Calculated properties

| Crystal | Space group | Case | Theory | Remark | Calculated minimum direct energy gap [eV] | measured |
|---|---|---|---|---|---|---|
| MgNa2Se2 | No. 72 | +2.4% uniaxial deformation along [001], cell otherwise fixed | PBE0 | - | 3.745 | - |
| NaScSe2O6 | Pnma | +4.5% shear strain between [010] and [100] | HSE06 hybrid DFT | - | 5.354 | unstrained NaScSe2O6 (Pnma): optical gap = 5.5 eV (298 K, UV-vis diffuse reflectance) |
| ordered Sr3Si0.5Ge0.5O | No. 51 | - | HSE03 | - | 0.535 | - |
| TlScS2 | No. 194 | - | HSE06 hybrid DFT | - | 2.683 | - |
| BiSbSeTe2 | - | two-dimensional crystal, isotropic in-plane strain of +2% | rVV10 | - | 0.945 | - |
| MgInAlO4 | Imma | +2% uniaxial strain along [001] | HSE06@PBE | - | 4.292 | - |
| ilmenite-type CdGeO3 | - | - | DFT-LDA | - | 1.763 | - |
| In2SeS | P-6m2 | +1% biaxial strain in the (0001) plane | HSE06 hybrid DFT | - | 1.159 | - |
| ScYSi2O7 | No. 5 | +3% (010) biaxial strain | PBE0 | - | 7.469 | - |
| ZrSi3O8 | No. 115 | - | PBE0@PBE | - | 7.177 | - |
| GeSi5N8 | Pm | -1.2% uniaxial strain along [001] | HSE06@PBE | - | 5.810 | - |
| PdK2Cl4 | No. 123 | +3.6% (100) biaxial strain | HSE06 hybrid DFT | - | 2.939 | unstrained PdK2Cl4 (P4/mmm): optical gap = 1.83 eV (single crystal, 8 K, optical absorption) |
| AuSbMo2O8 | No. 3 | - | HSE06@PBE | - | 2.043 | - |
| ScBiAl2O6 | P-3m1 | - | DFT (PBEsol) | - | 2.389 | - |
| InGaAl2P4 | Cm | - | DFT (PBEsol) | - | 1.606 | - |
| AsB3O6 | No. 5 | uniaxial strain ε = +3% along [001] | GW (G₀W₀@PBE) | - | 7.097 | - |
| TlYS2 | No. 194 | - | LDA (VWN) | - | 2.355 | - |
| Mg2SSe | P-4m2 | +3.6% biaxial strain in the (001) plane | HSE06@PBE | - | 3.551 | - |
| Bi2Te2S | No. 160 | - | HSE06@PBE | - | 0.970 | Bi2Te2S (R-3m): band gap = 0.22 eV (polycrystal, from the Seebeck coefficient against temperature) |
| Cu2GaAlO4 | P-3m1 | +2.4% biaxial strain in the (0001) plane | GW (G₀W₀@PBE) | - | 3.123 | - |
| Co3InSnS2 | R-3m | +2.25% shear strain between [11-20] and [0001] | HSE06 hybrid DFT | doubtful: the step to a band edge, which was taken from another method's bands, may not hold here | 0.904 | - |
| InAl3P2Sb2 | Pm | on the lattice of InGa3P2Sb2 | PBE+D3 | doubtful: the gap is so narrow that the bands may be crossed or inverted | 0.104 | - |
| Sr2PbTiO6 | P4/mmm | - | r2SCAN meta-GGA | doubtful | 1.468 | - |
| GeSc2Se2Te2 | - | two-dimensional crystal | DFT (PBE) | doubtful: the gap is so narrow that the bands may be crossed or inverted | 0.595 | - |
| NaBr | No. 225 | in the NaCl lattice | PBEsol0 | - | 6.647 | unstrained NaBr (NaCl structure, Fm-3m): band gap = 7.5 eV (approximate value) |
| TaSbO5 | Amm2 | - | DFT (PBEsol) | - | 1.902 | - |
| defect chalcopyrite In2ZnSe4 | - | -2% (001) biaxial strain | HSE06+D3(BJ) | - | 1.858 | unstrained In2ZnSe4 (thiogallate, I-4): smallest direct gap = 1.82 eV (300 K, optical) |
| ZrPbO3 | No. 38 | external pressure of 6 GPa | DFT (PBE) | - | 2.800 | - |
| Bi2Te3 | No. 166 | external pressure of 4.5 GPa | HSE06 hybrid DFT | - | 0.542 | Bi2Te3 (R-3m) at ambient pressure: smallest direct gap = 0.18 eV |
| Y2ScGaN4 | R-3m | - | TPSS | - | 1.417 | - |
| Ca2PF | No. 164 | - | HSE06@PBE | - | 1.031 | - |
| SnSSe | - | sheet, -1.2% uniaxial strain along a shortest lattice vector | optB88-vdW | - | 1.312 | - |